First-principles data

ScAsSe3 in R3m, #160 was studied in vdW-DF-cx, where its ΔH_f equals -0.92 eV per atom.
LaZn12Al in Fm-3c, #226 was studied in DFT-LDA, where its shear modulus μ equals 47 GPa and its Young's modulus E equals 121 GPa.
A (211) slab of Sc2Zn2O in Fd-3m, #227 was studied in r2SCAN+rVV10 (remark: perhaps lowered by a distortion), where its surface energy σ equals 0.82 J/m^2.
LiBe2AlS4 in Pc was studied in r2SCAN meta-GGA, where its ΔH_f equals -1.31 eV per atom.
Within r2SCAN meta-GGA, Hf4BeB7 in P-6m2, #187 is found to have a shear modulus μ of 241 GPa and a Young's modulus E of 541 GPa.
Within r2SCAN+rVV10, Au2SiTe3 in Cc, #9 is found to have a calculated density of 8.00 g/cm3, an energy above the lowest-energy combination of other phases of 72 meV atom⁻¹ and a cohesive energy of 3.34 eV per atom.
Within r2SCAN meta-GGA, the (01-12) surface of As2Te2O9 in R-3c is found to have a surface energy σ of 0.68 J/m^2.
Ba4NiO5 in P4/nmm, #129 was studied in r2SCAN+U (remark: without LO-TO splitting), where its highest Γ-point phonon frequency equals 512 cm^-1.
Within r2SCAN+rVV10, Tl3Ge3S2 in P-3m1, #164 is found to have a calculated density of 6.87 g/cm3, an energy above the lowest-energy combination of other phases of 37 meV atom⁻¹ and a cohesive energy of 3.43 eV per atom.
Ba2ZrO3(TeO3) in Cm was studied in an independent-particle absorption spectrum (r2SCAN, shifted to HSE06's gap), where its calculated absorption onset relative to the band gap equals 0.30 eV, its birefringence at a wavelength of 589 nm equals 0.093 and its RI at 589 nm equals 2.21.
LiHf2Ta3P6 in P63/mcm was studied in r2SCAN meta-GGA, where its calculated E_g equals 0.00 eV.
YRu2GeC in Cmcm, #63 (spin-orbit: if heavy) was studied in phonons alone in r2SCAN, at 300 K, where its ρ_ph(300 K) from r2SCAN with any SOC correction equals 45.23 micro-ohm cm and its electron MFP at room temperature (r²SCAN, incl. SOC correction if any) equals 4.3 nm.
GdMnCoCu3 in Amm2, #38 was studied in r2SCAN meta-GGA, where its shear modulus μ equals 56 GPa and its Young's modulus E equals 142 GPa.
CaMg2Ta6O11 in P-3m1, #164 (temperature: 300) was studied in Boltzmann equation in PET-MAD, on a structure that the potential relaxed and DFT didn't, where its average lattice thermal conductivity at room temperature from the Boltzmann transport equation with a machine-learned potential equals 10.68 W m-1 K-1, its κ_L along the highest-κ_L direction (BTE, MLIP, 300 K) equals 11.13 W m-1 K-1, its smallest eigenvalue of κ_lat (ML potential, phonon BTE, T = 300 K) equals 9.77 W m-1 K-1, its ratio of κ_L along the most conductive direction to that along the least conductive at room temperature (Boltzmann transport, ML interatomic potential) equals 1.14, its orientation-averaged phonon thermal conductivity at room temperature excluding phonon-isotope scattering (BTE with MLIP force constants) equals 10.88 W m-1 K-1 and its avg. phonon linewidth/frequency (300 K, BTE, ML potential) equals 0.87 %.
Within r2SCAN meta-GGA, TaNb2HO3 in P4/mmm is found to have a mean atomic volume of 10.8 Å³/atom.
Within r2SCAN meta-GGA, YSi3O in P-3m1 is found to have a calculated density of 3.42 g/cm3, an energy above the lowest-energy combination of other phases of 12 meV atom⁻¹ and a cohesive energy of 5.60 eV per atom.
Within r2SCAN+rVV10, a (001) slab of CsNa7Br2 in P4/mmm, #123 is found to have a surface energy σ of 0.25 J/m^2.
Ta9VO25 in I-4 was studied in r2SCAN+U, of the electrons alone, at long wavelengths, where its refractive index anisotropy (Δn) equals 0.085 and its index of refraction equals 2.174.
Within PBEsol, for the best-conducting or the mean polarisation, Sr3LaO4 in Pm-3m, #221 (wavelength: 555, thickness: 200) is found to have a lowest plasmon excitation energy (polarization-averaged or polarized along the best-conducting direction) of 1.74 eV and a photon energy for an interband contribution of 1 to the imaginary permittivity (light polarized along the best-conducting direction or polarization-averaged) of 0.73 eV.
Zr2MoTe2 in I4/mmm, #139 was studied in optB86b-vdW, where its ΔH_f equals -0.59 eV per atom.
Tl2Sc2Te3Se in R-3m was studied in r2SCAN meta-GGA, where its bulk elastic modulus equals 38 GPa.
Ru2Ir3 in R-3m, #166 was studied in r2SCAN meta-GGA, where its mean atomic volume equals 13.9 Å³/atom.
Within r2SCAN+rVV10, MgP2 in Pna21, #33 is found to have a calculated density of 2.08 g/cm3, an energy above the lowest-energy combination of other phases of 78 meV atom⁻¹ and a cohesive energy of 3.43 eV per atom.
The (001) surface of CdSc2O4 in Pnma was studied in r2SCAN meta-GGA, where its surface energy σ equals 1.07 J/m^2.
CaIn2SnN4 in I-42m, #121 was studied in r2SCAN meta-GGA, where its calculated density equals 5.75 g/cm3, its energy above the lowest-energy combination of other phases equals 63 meV atom⁻¹ and its cohesive energy equals 3.96 eV per atom.
Within HSE06 hybrid DFT, VRhGe in F-43m is found to have a min[E_CB2(k) − E_CB1(k)] for k near the CBM (HSE06, up to 5 eV) of 0.38 eV.
Within r2SCAN meta-GGA, Sm3Pd4As4 in Immm, #71 is found to have a r2SCAN electron-phonon resistivity at room temperature in the lowest-resistivity direction of 51.61 micro-ohm cm.
zinc-blende HgTe was studied in r2SCAN meta-GGA, where its calculated density equals 7.69 g/cm3, its energy above the lowest-energy combination of other phases equals -197 meV atom⁻¹, its cohesive energy equals 1.56 eV per atom and its Fermi-level density of states equals 0.01 per eV per atom. Measurements on it find a density of 8.081 g/cm³ (single crystal, 290 K) and a cohesive energy of 1.64 eV per atom.
Within r2SCAN meta-GGA, Cu2In3Al in R3m is found to have a mean atomic volume of 19.5 Å³/atom.
Within Boltzmann equation in r2SCAN+U, Na2AgCu3O6 in C2/m, #12 (temperature: 300) is found to have an average lattice thermal conductivity at room temperature from the Boltzmann transport equation with r2SCAN+U of 10.05 W m-1 K-1, a lowest directional κ_L at room temperature (r²SCAN+U) of 2.38 W m-1 K-1, a r2SCAN+U anisotropy ratio (max/min) of the lattice thermal conductivity at room temperature of 10.6, an average frequency-normalised phonon broadening at room temperature at the r2SCAN+U level of 2.3 % and a wave-like tunneling fraction of the lattice thermal conductivity at room temperature from the Boltzmann transport equation with r2SCAN+U of 4.00 %.
Be2Ge2As3P in C2, #5 was studied in r2SCAN meta-GGA, where its mean atomic volume equals 19.2 Å³/atom.
chalcopyrite BeSiN2 was studied in HSE06 hybrid DFT, where its mean atomic volume equals 8.3 Å³/atom. Experiment gives BeSiN2 (Pna21) a volume of 8.36 Å³/atom (diffraction).